DSH run on tetragonal YScInN3 (I4mm), +1.6% biaxial strain parallel to (001) finished: theoretical band gap = 1.93 eV
HSE03 run on orthorhombic Pb3ZnSTe3 (Amm2) finished: theoretical band gap = 1.05 eV
r²SCAN run on rock-salt ZrN finished: N(E) within ~0.2 eV of E_F = 0.326 states/eV per atom, average v_F = 10.40 10⁵ m/s, direction-averaged Drude plasma frequency = 8.883 eV, ρ × λ (directional average) = 6.727 10⁻¹⁶ Ω m² [lab value: ZrN (Fm-3m): plasma energy = 7.35 eV (film, 295 K, Drude-Lorentz fit to published optical spectra)]
PET-OMAD-S+D3(BJ) (machine-learned potential) run on tetragonal In2GaAl3As6 (P-4m2) finished: atomic volume = 23.8 Å^3/atom
GGA-PBEsol run on rhombohedral Zr2In2N (R-3m) (remark: without LO-TO splitting) finished: ω_max(Γ) = 530 1/cm
DFT-LDA run on HfZrTiN3 (P3m1) finished: N(E) within ~0.2 eV of E_F = 0.352 states/eV per atom
HSE run on tetragonal Na2BaSrP2 (P-4m2) finished: theoretical band gap = 1.75 eV
PET-OMat-S+D3(BJ) (machine-learned potential) run on AgAlSnTe4 (I-4) (remark: doubtful) finished: direction-averaged lattice contribution to the thermal conductivity at room temperature = 1.501 W m-1 K-1, 300 K lattice thermal conductivity (LTC) transverse to the c axis = 1.456 W m-1 K-1, lattice thermal conductivity κ_L along c at room temperature = 1.591 W m-1 K-1, lattice thermal conductivity (κ_xx + κ_yy + κ_zz)/3 at room temperature with one isotope per element = 1.514 W m-1 K-1